At the r2SCAN level, La2Fe2O3S2 (I4/mmm, No. 139) shows a largest atomic magnetic moment of 3.21 μ_B, a magnetisation μ_0M of 0.00 T and a lowest energy among non-FM spin configurations, referenced to FM of -28 meV per magnetic atom. In the lab, it shows an ordered moment of 3.3 μB (anti-Sr2MnO2Mn2Sb2 type, tetragonal, for Fe, 1.8 K, neutron powder diffraction).

At the PBE level, UIr3Si2 (P6/mmm) shows a largest atomic magnetic moment of 2.14 μ_B, a magnetisation μ_0M of 0.26 T, an absolute spin polarisation at the Fermi level of 64 % and a lowest energy among non-FM spin configurations, referenced to FM of 10 meV per magnetic atom.

According to r²SCAN+D4, monoclinic nitrogen dioxide has a density ρ of 2.00 g/cm3 and an E_hull (compound itself excluded from the hull) of -65 meV atom⁻¹. When NO2 (solid, Im-3) is measured, the density is 1.979 g/cm³ (78 K).

At the r²SCAN+U level, Fe5O(OH)3F6 (P1) shows a formation enthalpy of -1.91 eV per atom.

At the r2SCAN level, Sr3LaNi2O8 (Amm2, No. 38) shows a formation enthalpy of -2.45 eV per atom.

According to r²SCAN+U, FeTcF7 (Cm, No. 8) has a formation enthalpy of -2.44 eV per atom.

At the r²SCAN+rVV10 level, CuBe8C4 (Pm-3m, No. 221) shows a net magnetization of 0.00 μB per atom.

At the HSE06 level, HfBe2C2 (P-3m1, No. 164) shows a calculated band-gap energy of 0.00 eV.

According to PBE, CrVF5 (C2/c, No. 15) has a density ρ of 3.27 g/cm3, an E_hull (compound itself excluded from the hull) of 69 meV atom⁻¹, an atomisation energy per atom of 4.77 eV per atom and a DOS at E_F of 0.81 per eV per atom.

According to HSEsol, TlAl2TeBr5 (P1, No. 1) has a calculated band-gap energy of 4.42 eV.

According to r²SCANh, double perovskite Ca2LuTaO6 has an atomic volume of 12.7 Å³/atom.

According to PBE, Cs2ReBr6 (Fm-3m, No. 225) has a density ρ of 4.54 g/cm3, an E_hull (compound itself excluded from the hull) of -60 meV atom⁻¹ and an atomisation energy per atom of 3.01 eV per atom.

At the HSE06 level, Ca5Mn3O8 (F222, No. 22) shows a calculated band-gap energy of 4.03 eV.

At the r²SCANh level, NaSnN (P6_3mc, No. 186) shows a calculated E_g (direct) of 2.33 eV and a density ρ of 4.98 g/cm3.

According to HSE06, TlBiF4 (I4_1/amd, No. 141) has a calculated E_g (direct) of 4.59 eV.

According to G₀W₀@r²SCAN, CdMn3O4 (Pm-3m, No. 221) (start: r²SCAN) has a fundamental gap from single-shot GW on top of r²SCAN of 2.19 eV, a smallest direct QP gap between same-spin bands from single-shot GW on r2SCAN of 2.19 eV, a spin splitting of the conduction band edge (r2SCAN+G0W0) of 0.00 eV and a valence band edge spin splitting (G0W0 on r2SCAN) of 0.00 eV.

According to r²SCAN+rVV10, PtO2 (Pbcn) has a density ρ of 11.83 g/cm3, an E_hull (compound itself excluded from the hull) of 28 meV atom⁻¹ and an atomisation energy per atom of 4.58 eV per atom. In the lab, PtO2 (P-3m1) shows a density of 10.2 g/cm³.

According to r²SCAN+rVV10, KPdS2 (P2/m, No. 10) has a formation enthalpy of -0.81 eV per atom.

According to DD-RSH-CAM with spin-orbit coupling, Tl2InBr3 (Amm2, No. 38) has a calculated band-gap energy of 2.20 eV.

At the PBE+U level, orthorhombic lanthanum ferrite (Pnma, No. 62) shows an atomic volume of 12.5 Å³/atom. As measured, it has a volume of 12.11 Å³/atom (diffraction).

According to vdW-DF-cx, ordered Sr0.5Ca0.5Se0.5S0.5 (P4mm, No. 99) has an atomic volume of 26.3 Å³/atom.

According to r2SCAN, WNi2Ir (Cmcm, No. 63) has a density ρ of 16.19 g/cm3, an atomisation energy per atom of 6.26 eV per atom and a DOS at E_F of 0.64 per eV per atom.

According to r2SCAN, La2Ni2O5 (C2/c, No. 15) has a density ρ of 6.96 g/cm3, an E_hull (compound itself excluded from the hull) of 28 meV atom⁻¹ and an atomisation energy per atom of 6.03 eV per atom.

At the r²SCANh level, ordered CaHf0.5Ti0.5O3 (R3, No. 146) shows an atomic volume of 12.7 Å³/atom.

According to r2SCAN, WBeB (P4/nmm, No. 129) has a formation enthalpy of -0.31 eV per atom.

At the PBE level, RbCrCl3 (Pm-3m, No. 221) shows an atomic volume of 25.2 Å³/atom.

According to r²SCAN+D4, S2O7I3Cl3 (P1, No. 1) has an E_hull (compound itself excluded from the hull) of 18 meV atom⁻¹.

At the a learned potential, which relaxed it where DFT didn't level, K5Fe2P4 (I222) shows a relaxed volume (MLIP only) of 27.44 Å³/atom, a ML-potential formation energy at its own relaxed geometry of -0.302 eV per atom and an energy above the convex hull after relaxation with a machine-learned potential alone of 118 meV atom⁻¹.

At the r2SCAN level, KMn2Cl6 (Pc) shows a density ρ of 2.69 g/cm3, an E_hull (compound itself excluded from the hull) of 52 meV atom⁻¹, an atomisation energy per atom of 3.29 eV per atom and a DOS at E_F of 0.14 per eV per atom.

According to r²SCAN+rVV10, K5Ti3O8 (P-1, No. 2) has a formation enthalpy of -2.56 eV per atom.

At the r2SCAN level, CaRe2Ge2 (I4/mmm, No. 139) shows a density ρ of 10.19 g/cm3, an E_hull (compound itself excluded from the hull) of 221 meV atom⁻¹, an atomisation energy per atom of 5.10 eV per atom and a DOS at E_F of 0.65 per eV per atom.

According to r2SCAN, Lu7Ir2Te2 (Imm2, No. 44) has a calculated band-gap energy of 0.00 eV.